1. IrNiCu4Ga4 (No. 99): SevenNet-0 (machine-learned potential) (remark: doubtful: it relaxed to a cell whose proportions differ from the given one's by over 8%) lowest zone-center optical phonon frequency (negative if imaginary) 32.90 1/cm
2. PtPdSi (No. 6): SevenNet-l3i5 (machine-learned potential) lowest zone-center optical phonon frequency (negative if imaginary) 43.85 1/cm
3. CaTi2SnO6 (P4/mmm), on the lattice of PbTi2SnO6: PBEsol lowest zone-center optical phonon frequency (negative if imaginary) -182.8 1/cm
4. Cd3Al2O6 (No. 160): SevenNet-0 (machine-learned potential) lowest zone-center optical phonon frequency (negative if imaginary) 28.87 1/cm
5. Ir3Co5 (No. 35): PET-OMat-S (machine-learned potential) lowest zone-center optical phonon frequency (negative if imaginary) 84.90 1/cm
6. B2Te5 (No. 87): rev-vdW-DF2 lowest zone-center optical phonon frequency (negative if imaginary) 83.00 1/cm
7. InGaO3 (No. 161): LDA lowest zone-center optical phonon frequency (negative if imaginary) 139.1 1/cm
8. K2TeCl3Br3 (No. 160): PBE lowest zone-center optical phonon frequency (negative if imaginary) -42.78 1/cm
9. In3GaAl2N6 (No. 8): MACE-MPA-0 (machine-learned potential) lowest zone-center optical phonon frequency (negative if imaginary) 78.60 1/cm
10. 1T-HfS2, shear strain of +1.5% between the [1-100] and [0001] directions: PBE+D3(BJ) lowest zone-center optical phonon frequency (negative if imaginary) 151.1 1/cm, mean clamped-ion dielectric constant 9.037, isotropically averaged refractive index n(λ → ∞) 3.006; vs measured: unstrained HfS2 (P-3m1): electronic permittivity = 6.2 (in the basal plane), refractive index = 2.49
11. In2AlPAs2 (No. 119): LDA lowest zone-center optical phonon frequency (negative if imaginary) 59.51 1/cm
12. ScCrH2 (No. 47): MACE-MPA-0 (machine-learned potential) lowest zone-center optical phonon frequency (negative if imaginary) 139.8 1/cm
13. Li3Cd (No. 225): PBEsol lowest zone-center optical phonon frequency (negative if imaginary) 181.1 1/cm
14. TaRuO4 (P21/c): MACE-MPA-0 (machine-learned potential) lowest zone-center optical phonon frequency (negative if imaginary) -84.26 1/cm
15. CaSeO4 (I41/a), on the lattice of CaMoO4: PBE lowest zone-center optical phonon frequency (negative if imaginary) 132.7 1/cm, mean clamped-ion dielectric constant 3.271, isotropically averaged refractive index n(λ → ∞) 1.809, optical birefringence (extraordinary minus ordinary) -0.030
16. Ca4CSeI2 (No. 12): PBE lowest zone-center optical phonon frequency (negative if imaginary) 57.55 1/cm
17. hexagonal La2O3, biaxial ε∥ = -3%, (0001) plane: PBEsol lowest zone-center optical phonon frequency (negative if imaginary) 103.2 1/cm, mean clamped-ion dielectric constant 4.847; vs measured: unstrained La2O3 (P-3m1): electronic permittivity = 4 (from refractive index squared)
18. Si3GeP4SeO (P1): MACE-MPA-0 (machine-learned potential) lowest zone-center optical phonon frequency (negative if imaginary) 59.95 1/cm
19. Ag2S (No. 63), biaxial ε∥ = -0.5%, (001) plane: PBEsol lowest zone-center optical phonon frequency (negative if imaginary) 29.55 1/cm
20. In2GaAlS6 (No. 146): SevenNet-l3i5 (machine-learned potential) lowest zone-center optical phonon frequency (negative if imaginary) 63.95 1/cm
21. Bi2Te3 (No. 166): GFN1-xTB (tight binding) lowest zone-center optical phonon frequency (negative if imaginary) 45.29 1/cm
22. CuCo2S4 (No. 227), under an applied pressure of 5 GPa: CHGNet 0.3.0 (machine-learned potential) lowest zone-center optical phonon frequency (negative if imaginary) 95.39 1/cm
23. BaGa2H2 (No. 164), uniaxially strained by +3% along [0001]: PET-MAD-S 1.6 (machine-learned potential) lowest zone-center optical phonon frequency (negative if imaginary) 94.08 1/cm
24. VTaCN (No. 156): SevenNet-0 (machine-learned potential) lowest zone-center optical phonon frequency (negative if imaginary) 58.22 1/cm